{"compound": "ordered Ta₀.₅Nb₀.₅W(001) surface", "space_group": "C2/c", "system": "6.9 Å slab", "method": "PET-OMAD-S (machine-learned potential)", "surface energy [J/m²]": 2.94}
{"compound": "Cd1 Li2 Sn1", "space_group": "Fm3̄m", "method": "LDA", "remark": "doubtful", "density of states within about 0.4 eV of the Fermi level [states/eV per atom]": 0.243}
{"compound": "H1 Ni1(110) surface", "space_group": "Fm3̄m", "system": "11.7 Å slab", "method": "r²SCAN", "density of states within about 0.2 eV of the Fermi level [states/eV per atom]": 0.487}
{"compound": "O8 Si1 Sn1 Zn4", "space_group": "I4̄", "system": "V(Zn)⁰ defect, calculated in a cell of 28 atoms", "method": "GGA-PBEsol", "mean outward shift of the defect site's first shell of neighbours [Å]": 0.101, "largest shift of a host atom [Å]": 0.221}
{"compound": "ordered ZnS₀.₅Se₀.₅(010) surface", "space_group": "Pmc2₁", "system": "6.8 Å slab", "method": "PBE0@PBE", "calculated band gap [eV]": 3.56}
{"compound": "Pt2 S2 Sn1 Te4", "system": "freestanding sheet", "method": "LAK", "ionization energy [eV]": 5.56}
{"compound": "Al3 As1 P1 Sb1(112̄0) surface", "space_group": "P3m1", "system": "8.2 Å slab", "method": "LDA", "calculated band gap [eV]": 0.92}
{"compound": "1T-SnSe₂", "space_group": "P3̄m1", "system": "freestanding sheet, 5-layer-thick film", "method": "r2SCAN+D3(BJ)", "electron affinity [eV]": 5.35, "observed": "SnSe2 (P-3m1): electron affinity = 5.18 eV (n-type)"}
{"compound": "HfSe2", "system": "sheet", "method": "HSE06@PBE", "calculated band gap [eV]": 1.65}
{"compound": "Mo2 Si6 Ti1(001) surface", "space_group": "C222", "system": "6.5 Å slab", "method": "GGA-PBE", "work function [eV]": 4.23}
{"compound": "BaNiS2", "space_group": "P4/nmm", "method": "vdW-DF-cx", "remark": "doubtful: it includes the strain energy of another functional's geometry", "formation energy [eV per atom]": -1.40}
{"compound": "ordered W₀.₄Mo₀.₆", "space_group": "C2/m", "system": "V(Mo)⁰ defect (site 1 of 2), 25-atom simulation cell, W-rich chemical potentials", "method": "GGA-PBE", "remark": "doubtful: it includes the strain energy of another functional's geometry", "formation energy [eV]": 2.77}
{"compound": "PdCd2Al", "space_group": "Pm", "method": "GGA-PBEsol", "formation energy [eV per atom]": -0.28}
{"compound": "Cd4 Mg1 Se2 Te4 Zn1", "space_group": "P3m1", "method": "GGA-PBEsol", "formation energy [eV per atom]": -0.53}
{"compound": "Hf2 K1 La1 O6(100) surface", "space_group": "I4̄2m", "system": "8.5 Å slab", "method": "r²SCAN", "electron affinity [eV]": 1.98}
{"compound": "ordered AlSb₀.₅As₀.₅", "space_group": "P4mm", "system": "freestanding sheet, 1 monolayer", "method": "PBE+D3(BJ)", "remark": "doubtful", "electron affinity [eV]": 4.44}
{"compound": "Ba1 O6 Pb1 Sn2", "space_group": "P4/mmm", "method": "r²SCAN", "volume [Å³ per atom]": 13.9}
{"compound": "delta-GaSe", "space_group": "P6₃mc", "system": "freestanding sheet, 2-layer-thick film", "method": "HSE06@PBE", "ionization energy [eV]": 5.88, "observed": "GaSe (P-6m2): ionisation energy = 5.4 eV (ultraviolet photoemission in ultrahigh vacuum)"}
{"compound": "Hf1 N3 Ti2", "space_group": "P3̄m1", "system": "O(N) defect (site 1 of 4), with 4.17% oxygen", "method": "GGA-PBE", "density of states within about 0.4 eV of the Fermi level [states/eV per atom]": 0.387}
{"compound": "Al4Se3S", "space_group": "P3m1", "system": "Cd substituting for Al (site 2 of 4), 1 in 16", "method": "HSE", "calculated widest gap near the Fermi level [eV]": 1.264, "calculated gap between filled and empty levels [eV]": 0.000, "net spin moment of the cell [μB]": 0.968, "largest spin moment on one atom [μB]": 0.084}
{"compound": "Ca1 Pd2 Si2(100) surface", "space_group": "I4/mmm", "system": "8.3 Å slab", "method": "LDA", "work function [eV]": 4.08}
{"compound": "WC-type TaC", "space_group": "P-6m2", "system": "(11-20) surface, 7.6 Å film", "method": "GGA-PBEsol", "remark": "doubtful", "density of states within about 0.2 eV of the Fermi level [states/eV per atom]": 0.364}
{"compound": "ordered InSb₀.₅As₀.₅(010) surface", "space_group": "Cm", "system": "13.4 Å slab", "method": "GGA-PBEsol", "mean distance to the nearest neighbour [Å]": 2.675, "distance between the film's outermost nuclei [Å]": 12.04, "shortest distance between two atoms [Å]": 2.615}
{"compound": "cubic K₂SnCl₆", "space_group": "Fm3̄m", "method": "PET-MAD-S 1.6 (machine-learned potential)", "volume [Å³ per atom]": 27.8, "observed": "volume = 27.64 Å³/atom (diffraction)"}
{"compound": "Ga1 In1 O3", "system": "thin film exposing the (100) face, about 13 Å thick, orientation given in the ordered crystal's axes, with aluminum in place of the outermost indium", "method": "r²SCAN", "ionization energy [eV]": 6.85}
{"compound": "Al1 Co1 Mn1 Si1", "space_group": "F4̄3m", "system": "Ge(Si) defect, substituted fraction x = 1/8", "method": "MACE-MPA-0 (machine-learned potential)", "substitution energy [eV]": 0.95}
{"compound": "Bi1 Sb1 Se1 Te2", "space_group": "R3m", "system": "freestanding sheet, 2-layer-thick film", "method": "HSE", "calculated band gap [eV]": 0.68}
{"compound": "Al1 Ga1 Li2 O4", "space_group": "Pc", "method": "GGA-PBEsol", "calculated band gap [eV]": 4.13}
{"compound": "Ga2AlAs3", "space_group": "Cm", "system": "Bi substituting for As (next to 1 Al and 3 Ga), under -1% of biaxial strain in the (001) plane, 1 in 15", "method": "GGA-PBEsol", "calculated widest gap near the Fermi level [eV]": 0.708, "calculated gap between filled and empty levels [eV]": 0.708}
{"compound": "Hg1 Se1 Te2 Zn2", "space_group": "P3m1", "method": "GGA-PBEsol", "formation energy [eV per atom]": -0.33}
{"compound": "ordered Ga₀.₅In₀.₅As", "space_group": "P3m1", "system": "Cd(In) defect (site 1 of 2), substituted fraction x = 1/8", "method": "r2SCAN+D3(BJ)", "substitution energy [eV]": 0.80}
{"compound": "ordered Hf₀.₅Zr₀.₅O₂", "space_group": "Pc", "method": "LDA", "volume [Å³ per atom]": 10.9}